Simulation summary

With revTPSS, we obtain for CaSnAs2O8 [C2/m] a calculated Eg of 2.81 eV.
Calculations on MoAs [P4/nmm, #129] (in the unit cell of MoSi) with LDA (remark: without LO-TO splitting) yield a highest-frequency Γ mode without LO–TO splitting of 312 cm⁻¹.
In experiments on CB4Cl6O (R3m) at ambient pressure, a = 11.15, c = 7.586 Å (292 K, diffraction). With r2SCAN+D3(BJ), we obtain for CB₄Cl₆O [R3m, #160] (external pressure of 3 GPa) a lattice constant a of 10.32 Å, a lattice constant c of 7.053 Å, a crystal density of 2.174 g/cc, a mean nearest-neighbor separation of 1.605 Å, a shortest bond length from C to its first coordination sphere of 1.126 Å and a d_max from C to its first coordination shell of 1.126 Å.
Calculations on ordered AgAlTe₀.₅S₁.₅ [C2, #5] with MACE-MPA-0 (machine-learned potential) (remark: without LO-TO splitting) yield a highest-frequency Γ mode without LO–TO splitting of 391 cm⁻¹.
Calculations on KLi2SeCl [I4mm] with RS-DDH yield a calculated min. direct gap of 4.944 eV.
Calculations on ordered Mg₀.₅Cd₀.₅S [R3m, #160] (uniaxially strained by +1% along [0001]) with PBEsol yield a calculated Eg of 1.80 eV.
Calculations on ordered ZrTiGe₀.₅Si₀.₅ [P4mm, #99] (+2% biaxial strain parallel to (001), zero out-of-plane strain) with AM05 yield a density of states within about 0.2 eV of the Fermi energy of 0.890 states/eV per atom, a strain energy of 13.64 meV/atom and a ⟨σ∥⟩ (tension positive) of 5.850 GPa.
Calculations on GaAlB2As2P2 [Pm] with HSE06 yield a crystal density of 4.041 g/cc, a mean nearest-neighbor separation of 2.119 Å, a lattice constant a of 6.235 Å, a b lattice parameter of 3.602 Å, a lattice constant c of 6.391 Å and a β (conventional cell) of 109.1 deg.